Simulation summary

Crystal  Symmetry  Case  Method  Remark  Calculated band gap [eV]  lab value
magnesium cadmium zinc oxide (Mg2CdZnO4)  P3m1, trigonal  +2.4% isotropic strain within the (0001) plane  optPBE-vdW  -  0.89  -
Hg-Rh-Al compound Hg2RhAl3  R-3m, rhombohedral  at a pressure of 10 GPa  SCAN+rVV10  -  0.00  -
V-Nb compound VNb  Pmm2, orthorhombic  -  HISS  doubtful: it relaxed to a cell whose proportions differ from the given one's by over 8%  0.00  -
lithium orthoantimonate  I4/mmm, tetragonal  -  M11  -  9.10  -
yttrium titanium cobalt silicide (Y2TiCoSi2)  P-4m2, tetragonal  -  DFT-PBEsol  -  0.00  -
W2Mo2SSe7  P3m1  +0.5% biaxial strain in the (0001) plane  GLLB-SC  -  0.68  -
CdNb2O6  C2/m  -3.6% biaxial strain in the (001) plane  DFT-r2SCAN  -  3.91  -
Pt-Pd-Ni compound PtPd3Ni4  I4/mmm, tetragonal  -  v2-sregTM  -  0.00  -
Ag-Cu-Au compound Ag2CuAu9  C2/m, monoclinic  ε_biax = +1.5% in the (100) plane, all other strains zero  DFT-HSE06  -  0.00  -
ClBr  P2_1/c, monoclinic  -  optB88-vdW  -  1.20  -
Mg3MnO4  Cmmm  on the lattice of Mg3CuO4  DFT-r2SCAN  -  1.76  -
barium sulfide  P6_3mc, hexagonal  -  DFT-HSE06  -  3.58  BaS (Fm-3m): band gap 3.81 eV (an indirect gap, at an unstated temperature)
LiYbAg2Sb2  P-3m1  -  DFT-HSE06  -  0.00  -
Hg2Cd4SeSTe4  C222, orthorhombic  +0.5% isotropic strain within the (001) plane  CAM-B3LYP  -  3.12  -
lithium tantalum sulfide (LiTaS3)  Pnma, orthorhombic  +3% isotropic strain within the (010) plane  CAM-B3LYP  -  4.54  -
YScO4  Cm  -  DFT-r2SCAN  -  4.08  -
lithium yttrium ruthenium oxide (LiY2RuO6)  C2/m, monoclinic  at a pressure of 10 GPa  DFT-HSE06  -  2.09  -
stannite HgCu2GeS4  -  +1% isotropic strain within the (100) plane  SG4  doubtful: the gap is so narrow that the bands may be crossed or inverted  0.04  unstrained HgCu2GeS4 (high-temperature orthorhombic, Pmn21): band gap 1.6 eV
4H-zinc sulfide  -  -  DFT-r2SCAN  -  2.76  band gap 3.85 eV (4H)
SiGe  P4_122, tetragonal  -  MS2  -  0.76  Si0.5Ge0.5 (alloy, amorphous): optical gap 1.43 eV (film, hydrogenated a-Si,Ge:H, about 50 at.% Ge, magnetron sputtered, Tauc plot)
MnPtNiGa  F-43m  at 4 GPa  WC  -  0.00  -
cobalt titanium telluride (CoTi2Te4)  C2/m, monoclinic  -  HSEsol+SOC  -  0.00  -
triclinic silver dimolybdate  -  -1% isotropic strain within the (100) plane  r2SCANh  -  3.10  unstrained Ag2Mo2O7 (P-1): band gap 2.63 eV (diffuse reflectance)
Mn-Pt-Al compound Mn2PtAl3  Pmmm, orthorhombic  ↑↑↓↓  HISS  doubtful: it relaxed to a cell whose proportions differ from the given one's by over 8%  0.00  -